DFT (LDA) predicts that Si3C in C2/m (-1.5% biaxial strain in the (001) plane) has a calculated band gap of 0.00 eV.
r2SCAN+rVV10 predicts that Co2TaMg in P4/mmm, no. 123 (-0.8% biaxial strain in the (001) plane) has a calculated band gap of 0.00 eV.
PBEsol+D3(BJ) gives Sr2BaTe3 in P-3m1, no. 164 a calculated band gap of 1.58 eV.
TASK gives AgSbF6 in R-3, no. 148 a calculated band gap of 2.72 eV.
DFT-HSE06 gives Cu2LaMg in P63/mmc, no. 194 a calculated band gap of 0.00 eV.
DFT-HSE06 gives NiNb2 in I4/mcm, no. 140 (+0.8% biaxial strain in the (100) plane) a calculated band gap of 0.00 eV.
DFT-HSE06 gives TiCrNiAl in F-43m (+2.4% uniaxial strain along [001]) a calculated band gap of 0.16 eV.
DFT-HSE06 predicts that CdAsP in I212121 has a calculated band gap of 1.15 eV.
GW (G0W0@r2SCAN) gives AlGa2ScN4 in Cmmm, no. 65 (+1% biaxial strain in the (010) plane) a calculated band gap of 1.47 eV.
DFT-HSE06 gives Pb2SnSSe2 in P-3m1 a calculated band gap of 0.41 eV.
CAM-B3LYP predicts that Ca3GeO in Imma (on the lattice of Ca3SiO) has a calculated band gap of 2.95 eV. In experiments on Ca3GeO (Imma), the optical gap is 0.8 eV (from a Tauc plot for a direct gap, at room temperature, by diffuse reflectance, on a pressed powder).
DFT-HSE06 predicts that Ir3Ca2As in R-3m, no. 166 has a calculated band gap of 0.00 eV.
DFT-PBEsol predicts that CaHfCu4Al2 in P-6m2 has a calculated band gap of 0.00 eV.
r2SCAN0 predicts that In6N5P in P31m, no. 157 has a calculated band gap of 1.44 eV.
rMS-RPBEl gives AlPd2Y in P63/mmc, no. 194 a calculated band gap of 0.00 eV.
RS-DDH gives InGaO3 in Cmc21 (+0.75% uniaxial strain along [100]) a calculated band gap of 3.99 eV. In the lab, unstrained InGaO3 (β-Ga2O3 type, C2/m) shows a band gap of 3.3 eV (approximate).
optPBE-vdW gives ZrKRb2OF5 in I4mm, no. 107 a calculated band gap of 4.63 eV.
DFT-HSE06 predicts that In3AlP4 in P3m1 has a calculated band gap of 1.88 eV. Experimentally, In3AlP4 (alloy, P63mc) has a band gap of 2.05 eV (nanostructure, 300 K, cathodoluminescence).
DFT-HSE06 predicts that Sn2Sb2Te5 in Cm has a calculated band gap of 0.00 eV.
LC-ωPBE gives SrLi2I4 in C2/m, no. 12 a calculated band gap of 9.91 eV.
evGW@r2SCAN gives Zn2MgS3 in P31m, no. 157 a calculated band gap of 4.53 eV.
optB88-vdW predicts that Ir5Fe in Cmmm, no. 65 (+2.4% uniaxial strain along [100]) has a calculated band gap of 0.00 eV.
optB88-vdW gives Ba4N2HI in R-3m, no. 166 a calculated band gap of 1.25 eV.
HISS gives SnCdCu2SSe3 in Cm, no. 8 (+3% uniaxial strain along [010]) a calculated band gap of 1.26 eV.
r2SCAN-L predicts that L12 Pt3Ti in Pm-3m, no. 221 has a calculated band gap of 0.00 eV.
DFT-PBEsol gives PdPtNi2V2 in Pmm2, no. 25 a calculated band gap of 0.00 eV.
DFT-HSE06 predicts that Mg2ZnO3 in Immm has a calculated band gap of 4.70 eV.
DFT (LDA) predicts that trigonal BaSi2 (at 0.5 GPa) has a calculated band gap of 0.00 eV. Measurements on BaSi2 (orthorhombic, BaSi2 type, Pnma) at ambient pressure find a band gap of 1.3 eV (300 K, indirect; one of two listed values).
HSE12 predicts that CdZn2W3Ge6 in Fmmm, no. 69 has a calculated band gap of 0.00 eV.
DFT-HSE06 predicts that zinc-blende CdS in F-43m, no. 216 has a calculated band gap of 2.09 eV. Measurements on it find a band gap of 2.4 eV (zincblende, 300 K, direct).
HSE06+D3(BJ) predicts that Sb2S3 in P21/c (-0.8% biaxial strain in the (010) plane) has a calculated band gap of 2.23 eV. When unstrained Sb2S3 (Pnma) is measured, the band gap is 1.7 eV (0 K).
MS1 predicts that SnCd4Se5 in I4/mmm, no. 139 (+2% uniaxial strain along [110]) has a calculated band gap of 0.00 eV.